DFT results

Q: What does DFT-PBEsol give for NbMo2CN2 in P-6m2 (+1% (11-20) biaxial strain)?
A: The density of electronic states g(E) within roughly 0.2 eV on either side of the Fermi level is 0.301 states/eV per atom, the strain energy per atom is 5.072 meV atom⁻¹ and the average in-plane stress (σxx + σyy)/2 (tensile > 0) is 8.014 GPa.

Task: estimate the DFT-PBEsol result for hexagonal Li3P in P63/mmc.
Answer: atomic volume 14 Å3/atom
In the lab, Li3P (P63/mmc) shows a volume of 14.63 Å³/atom (167 K, diffraction).

Q: What does SevenNet-l3i5 (machine-learned potential) give for ordered Cs0.5Rb0.5LuSe2 in P1?
A: The atomic volume is 31 Å3/atom.

Task: estimate the DFT-PBEsol result for ordered CuIn0.5Al0.5O2 in P-3m1.
Answer: theoretical min. direct gap 1.292 eV